First-principles data

When LiRuBr4 [I-4] is calculated with PBEsol, the ΔHf is -0.50 eV/atom.
We ran HISS+SOC on Zr8AgAuIn2 [C2/m] ((001) plane strained biaxially by +3%, remaining dimensions unchanged) and found that its density of electronic states g(E) within roughly 0.4 eV on either side of the Fermi level is 0.768 states/eV per atom and its ⟨σ∥⟩ (tension positive) is 5.135 GPa.
We ran HISS on L10 NiFe [P4/mmm] (remark: doubtful: the cell isn't fully relaxed) and found that its density of electronic states g(E) within roughly 0.2 eV on either side of the Fermi level is 0.253 states/eV per atom, its spin polarization P close to the Fermi level is -16.47 % and its max. atomic spin moment ms is 3.515 Bohr magnetons. When NiFe (alloy, Fm-3m) is measured, the ordered moment is 2.6 μB (for Fe, neutron diffuse scattering).
When ScMnAu4 [P4/mmm] is calculated with PBEsol+DMFT, the theoretical band-gap energy is 0.00 eV.